With hybrid DFT (HSE06), we obtain for Al substituting for Zn (3-fold site) in Y2Zn5Si [P21/m] (1 in 20) a ΔE$_{sub}$ of -0.22 eV. Calculations on a neutral Ta-on-Rh antisite (next to 12 Rh) in TaRh7 [Fm-3m] (32-atom cell) with DFT (r2SCAN) yield a near-Fermi-level density of states (DOS, window half-width ≈ 0.4 eV) of 0.974 states/eV per atom. Calculations on a (100)-oriented ScTiN surface [Pnma] (slab thickness = 10.6 Å) with DFT-PBEsol (remark: doubtful: the cells may differ in a second way, such as a distortion that only some of them made, so their differences needn't come from the stated change) yield an E$_{vac}$ − E$_F$ of 3.40 eV. With DFT (r2SCAN), we obtain for the point defect $\mathrm{Al_{Ge}}$ (site 1 of 3) in La$_2$Ni$_3$RhGe$_4$ [C222] (substituted fraction x = 1/12) a near-Fermi-level density of states (DOS, window half-width ≈ 0.4 eV) of 0.584 states/eV per atom. Calculations on the point defect $\mathrm{Ru_{Co}}$ in cubic Laves phase TaCo$_2$ (substituted fraction x = 1/16) with DFT (r2SCAN) yield a ΔE$_{sub}$ of -0.09 eV. With DFT-PBEsol, we obtain for a (001)-oriented InNiO$_3$ surface [Pnma] (slab thickness = 5.1 Å) a magnetic moment per atom of 0.20 μB per atom. With r2SCAN+rVV10, we obtain for MnPS$_3$ [C2/m] a maximum local spin moment of 4.375 μB. Experiment gives MnPS3 (C2/m) an ordered moment of 4.43 μB (for Mn, by neutron diffraction). Calculations on a (11$\bar{2}$0)-oriented CaAlSiH surface [P3m1] (slab thickness = 6.2 Å) with TASK yield a calculated E$_g$^dir of 1.349 eV. Calculations on Ga$_2$Al$_2$Te$_3$Se$_3$ [P1] with DFT-PBEsol (remark: doubtful) yield a directionally averaged hole effective mass (harmonic mean) of 0.496 mₑ. With hybrid DFT (HSE06), we obtain for a (001)-oriented GaVO$_4$ surface [C2/m] (slab thickness = 18.6 Å) an ionization potential (IP) of 7.88 eV. With DFT-PBEsol, we obtain for a (100) thin film of Ir$_3$Co (about 8 Å thick, with nickel in place of the outermost cobalt) an average nearest-neighbor distance ⟨d$_{NN}$⟩ of 2.566 Å, a thickness between the outermost atoms of 5.505 Å and a shortest interatomic distance between a substituted site and the remainder of the film of 2.553 Å. With DFT (r2SCAN), we obtain for the point defect $\mathrm{P_{Te}}$ (4-fold site) in Zr$_4$BTe$_4$ [C2/m] (substituted fraction x = 1/12) a ΔE$_{sub}$ of 0.60 eV. With DFT (r2SCAN), we obtain for a neutral H interstitial in TaIr2Ga [P4/mmm] (32-atom cell) a near-Fermi-level density of states (DOS, window half-width ≈ 0.4 eV) of 0.343 states/eV per atom. With mBEEF, we obtain for the (001) surface of BiGaO3 [P21/c] (15.1 Å film) an electron affinity χ of 2.65 eV. With DFT-PBEsol, we obtain for a (010)-oriented LaBi$_2$Sb$_2$ surface [Cmcm] (slab thickness = 13.7 Å) an average nearest-neighbor distance ⟨d$_{NN}$⟩ of 3.264 Å, a film thickness t from the outermost nuclear positions of 10.50 Å and a shortest nearest-neighbor distance of 3.260 Å. Calculations on the point defect $\mathrm{Al_{i}}^{0}$ in HfPdNiAl [P$\bar{3}$m1] (32-atom simulation cell, with respect to the elemental phases) with rev-vdW-DF2 (remark: doubtful: it includes the strain energy of another functional's geometry) yield an E$_f$ of 0.37 eV. Calculations on a 2D sheet of BaSbSe$_2$F [P2$_1$/c] (1-layer) with rVV10 yield an electron band mass of 0.25 mₑ. With AM05, we obtain for a (11$\bar{2}$0)-oriented TaTi$_2$SiC$_4$ surface [P3m1] (slab thickness = 8.2 Å) an E$_{vac}$ − E$_F$ of 3.19 eV. With DFT (r2SCAN), we obtain for the point defect $\mathrm{V_{Si}}^{0}$ in Y$_3$PdZn$_3$Si$_2$ [P31m] (calculated in a cell of 27 atoms) a near-Fermi-level density of states (DOS, window half-width ≈ 0.4 eV) of 0.426 states/eV per atom. Calculations on As substituting for S (site 1 of 3) in Zn6S3SeTe2 [P1] (1 in 6) with DFT (LDA) (remark: doubtful: it includes the strain energy of another functional's geometry) yield a ΔE$_{sub}$ of 2.00 eV. With DFT (r2SCAN), we obtain for Co substituting for Fe (10-fold site) in Fe6B2Si [Immm] (1 in 24) a ΔE$_{sub}$ of -0.06 eV. Calculations on the point defect $\mathrm{B_{i}}^{0}$ in RhPd$_7$ [Fm$\bar{3}$m] (32-atom supercell, Rh-rich conditions) with hybrid DFT (HSE06) (remark: doubtful: it includes the strain energy of another functional's geometry) yield an E$_f$ of -1.69 eV. With DFT (LDA), we obtain for Ni$_6$In$_2$N [Fm$\bar{3}$m] (remark: doubtful: it includes the strain energy of another functional's geometry) an enthalpy of formation of -0.22 eV/atom. Calculations on the (001) surface of HfNbAg [P4/nmm] (9.6 Å film) with DFT (r2SCAN) yield a surface energy σ of 3.19 J/m^2.